Compound  Symmetry  Case  Functional  Remark  Result  measured
Ni3Cu3Sn2  Pm  -1% uniaxial strain along [100]  PBE  -  longest distance from Cu to its first shell of neighbours 2.816 Å; mean transverse strain 0.413 %  -
rock-salt MgTe  -  starting from the halite prototype  PET-OMat-S (machine-learned potential)  -  energy relative to the zinc blende structure 63.48 meV/atom  -
Cu4Sn4AsP3  P-43m  -  r2SCAN  -  energy of formation 0.4 eV per atom  -
MoSeTe  -  2D form  LDA  doubtful  ionization potential 5.1 eV  -
CoV2S2Se2  Cm  +1% equibiaxial strain in (001)  WC  -  density of states within about 0.2 eV of the Fermi level 0.674 states/eV per atom  -
In2AlSb3  I-4m2  -  PBEsol+D3  -  calculated band gap 0.0 eV  -
Li2La2Mn3O10  I4/mmm  -  PBE+U  -  lattice constant a 3.820 Å; lattice constant c 26.02 Å  -
CsSn  Cmcm  -  PBEsol  -  volume 48 Å³ per atom  CsSn (I41/acd): volume 45.51 Å³/atom (295 K, diffraction)
Sn5Ge3Si4  P3m1  -  PBEsol  -  lattice constant a 4.174 Å; lattice constant c 21.00 Å; density 4.840 g/cm³; mean distance to the nearest neighbour 2.516 Å; shortest distance from Ge to its first shell of neighbours 2.430 Å; longest distance from Ge to its first shell of neighbours 2.656 Å  -
ReMoS2Se2  P-6m2  -  PBE  -  density of states within about 0.2 eV of the Fermi level 0.462 states/eV per atom; spin polarisation near the Fermi level 12.08 %; largest spin moment on one atom 0.360 μB  -
HfCu3  P63/mmc  -  PET-OMat-S (machine-learned potential)  -  energy of formation 0.0 eV per atom  -
VReSTe3  P3m1  pressure: 3 GPa  r²SCAN+D3(BJ)  -  volume 21 Å³ per atom  -